Calculated properties

InSc2N3 in I4/mmm, at 20 GPa | DFT-LDA | calculated smallest direct gap 0.353 eV
Nb3C2 in R-3c | r2SCAN+SOC | volume 13.0 Å³/atom
AlTlZnS4 in I-4 | DFT (PBEsol) | bulk modulus 40 GPa
zinc-blende BAs | DFT (r2SCAN) | volume 13.7 Å³/atom [experimental value: volume = 13.63 Å³/atom (diffraction)]
Al5As2Sb3 in I-4m2, +1% biaxial strain in the (001) plane | DFT (r2SCAN) (remark: without LO-TO splitting) | highest zone-center phonon 355 cm-1
BiCd2SbO6 in R-3 | HISS | elastic Debye temperature 422.9 K
Zn5MgS4Te2 in P3m1 | DFT (r2SCAN) | formation energy -0.83 eV/atom
AgZnSr in P-6m2 | DFT (PBEsol) | resistivity times mean free path, ρλ (in the basal plane) 11.47 10⁻¹⁶ Ω m²